Computed values

1. HfGe4SiN8 (C2/m, monoclinic): PBE mean distance from the Hf site to its 6 nearest neighbours 2.122 Å
2. NiHgZn2 (P4/mmm): PBE (remark: without LO-TO splitting) top optical phonon 198 cm⁻¹
3. trigonal selenium, -0.75% uniaxial strain along [11-20]: revPBE+D3 volume 27.0 Å³ per atom [expt.: unstrained Se (P3221): volume 27.10 Å³/atom (diffraction)]
4. W3Mo5 (C2), -2.4% biaxial strain in the (001) plane: PBEsol (remark: doubtful) energy relative to the unstrained cell 30.46 meV/atom
5. W2SeTe3 (Pm, monoclinic): PBE+D3(BJ) density of states within about 0.4 eV of the Fermi level 0.290 states/eV per atom
6. Ru4Ge3C (R3, rhombohedral): PBE+rVV10L (remark: doubtful: it includes the strain energy of another functional's geometry) energy of formation 0.05 eV per atom
7. SnSi2CGe2 (P3m1, trigonal): r2SCAN+rVV10 (remark: doubtful: it includes the strain energy of another functional's geometry) energy of formation 0.48 eV per atom
8. LaYCu2Sb4 (P4mm, tetragonal), -2.4% uniaxial strain along [100]: MACE-MPA-0 (machine-learned potential) volume 24.0 Å³ per atom